DFT results

* AuNi2InSn4 (space group P-3m1), +0.5% biaxial strain in the (11-20) plane: HSE12 electronic DOS in a window of about ±0.2 eV centered on the Fermi energy 0.336 states/eV per atom, E_strain 0.564 meV/atom, half-trace of the in-plane stress tensor (compression negative) 0.850 GPa
* Hf2S3Te (space group C2/m, no. 12), +1% uniaxial strain along [010]: r2SCAN+D3(BJ) first-shell Hf bond distance (max.) 2.558 Å, avg. transverse strain εT -0.196 %
* Sr2SeI2 (space group R-3m, no. 166): SevenNet-0+D3(BJ) (machine-learned potential) E_form -2.07 eV/atom
* intermetallic Y4Hf3 (space group I4/mmm, no. 139): BEEF-vdW E_form 0.13 eV/atom
* intermetallic CuZr (space group R-3m, no. 166): LDA (remark: doubtful: it includes the strain energy of another functional's geometry) E_form 0.17 eV/atom
* intermetallic Sc5RhAu4 (space group P4/mmm, no. 123): PET-OMat-S (machine-learned potential) elastic stiffness c44 49.22 GPa, ν (Hill average) 0.358, longitudinal sound velocity vl (polycrystalline) 3.999 km/s, transverse sound velocity vt of the polycrystalline aggregate 1.882 km/s, ΘD (elastic) 235.8 K
* Na2Fe2OSe2 (space group I4/mmm), spins parallel: LDA largest local magnetic moment (spin contribution) 2.260 μ_B [observed: Na2Fe2OSe2 (I4/mmm): ordered moment = 3 μB (powder, for Fe, 57Fe Mössbauer hyperfine field extrapolated to 0 K)]
* calcium rhodium aluminum oxide Ca2RhAlO6 (space group C2/m, no. 12): TPSS (remark: doubtful: it includes the strain energy of another functional's geometry) E_form -2.25 eV/atom
* platinum silver palladium silicide Pt4AgPdSi2 (space group Cm, no. 8): PET-OMAD-S (machine-learned potential) incompressibility 182 GPa
* lithium bismuth niobium oxide LiBi4Nb3O14 (space group C2/c, no. 15), +1.5% shear strain between [001] and [010]: LAK calculated Eg (direct) 3.543 eV [observed: unstrained LiBi4Nb3O14 (C2/c): band gap = 3.0 eV (UV-visible spectra)]
* Fe7Pd9 (space group I4/mmm), +1% biaxial strain in the (110) plane: PBEsol+DMFT (remark: not the ground state) largest paramagnetic-state d-shell local moment at long times 2.853 μ_B, maximum equal-time d-shell moment 2.981 μ_B
* intermetallic Mg6Ir2Ag (space group P-3m1, no. 164): HSE12s electronic DOS in a window of about ±0.2 eV centered on the Fermi energy 0.377 states/eV per atom
* TiRe2S4Se2 (space group P3m1, no. 156): vdW-DF3-opt2 (remark: doubtful: it includes the strain energy of another functional's geometry) E_form -0.60 eV/atom
* vanadium copper nitride V3CuN (space group Pm-3m, no. 221), on the lattice of Co3CuN: r²SCAN average nearest-neighbor distance 2.016 Å, ⟨dNN⟩ (V site, 2-fold coordination) 1.862 Å
* C16H4Cl4Bi4 (space group P-1, no. 2): HSE06+D3(BJ) (remark: doubtful) calculated Eg (direct) 0.828 eV
* intermetallic NpNi2Sn2 (space group I4/mmm, no. 139): GGA-PBEsol ρ 10.30 g/cc, average nearest-neighbor distance 2.637 Å, unit-cell edge length a 4.280 Å, c 10.42 Å, ⟨dNN⟩ (Sn site, 5-fold coordination) 2.525 Å
* wurtzite aluminum arsenide (space group P6_3mc, no. 186), -1% uniaxial strain along [0001]: GGA-PBEsol (remark: without LO-TO splitting) highest-frequency Γ mode without LO–TO splitting 361 cm⁻¹ [observed: unstrained AlAs (zinc blende, F-43m): highest zone-centre phonon = 363 cm⁻¹ (Raman)]
* Sn3Bi2Se6 (space group P-31m): r²SCAN electronic DOS in a window of about ±0.4 eV centered on the Fermi energy 0.108 states/eV per atom
* intermetallic La6FeCoSn2 (space group I4mm, no. 107), -1% uniaxial strain along [100]: GGA-PBEsol calculated band gap 0.00 eV
* cadmium gallium sulfide CdGa4S7 (space group C2/c, no. 15): GGA-PBEsol E_form -0.64 eV/atom
* Cd3HgS3Se (space group P4/mmm, no. 123): r²SCAN E_form -0.52 eV/atom
* Hg3Zn5S6Se2 (space group P3m1, no. 156), -1.6% biaxial strain in the (0001) plane: GGA-PBEsol E_strain 4.142 meV/atom, half-trace of the in-plane stress tensor (compression negative) -1.782 GPa
* intermetallic Mn2Fe3Co2Pt (space group C2/m, no. 12): GGA-PBEsol unit-cell edge length a 8.148 Å, b lattice parameter 5.746 Å, c 5.769 Å, ρ 10.25 g/cc, average nearest-neighbor distance 2.492 Å, conventional unit cell angle β 134.9 deg
* intermetallic Ti4RuPt (space group P4/mmm, no. 123): optPBE-vdW electronic DOS in a window of about ±0.2 eV centered on the Fermi energy 0.666 states/eV per atom
* silver bismuth selenide Ag3BiSe4 (space group I-42m, no. 121): PET-OMat-S (machine-learned potential) lowest optical-branch frequency at the BZ center (negative for an imaginary mode) 34.91 cm⁻¹
* BiTlSeTe (space group P-6m2): GGA-PBEsol E_form -0.34 eV/atom
* carbon disulfide (space group Pnma, no. 62): rVV10 harmonic mean of the directional hole effective masses 1.522 m₀
* magnesium bismuth oxide MgBi2O4 (space group C2/m, no. 12), on the lattice of CdBi2O4: r2SCAN+rVV10 calculated Eg (direct) 2.450 eV
* vanadium nickel silicide VNi3Si2 (space group P-6m2, no. 187): r²SCAN atomic volume 11.5 Å³/atom
* In2HfZrF10 (space group Cm): HSE calculated Eg (direct) 4.562 eV
* CoPdAs (space group P4/nmm): GGA-PBEsol (remark: doubtful: two programs disagree under PBEsol) RI at 589 nm 3.207
* hafnium niobium germanide HfNbGe2 (space group P-6m2, no. 187), at 5 GPa: HSE12 electronic DOS in a window of about ±0.2 eV centered on the Fermi energy 0.347 states/eV per atom, mean magnitude of the group velocity on the Fermi surface 7.528 10⁵ m/s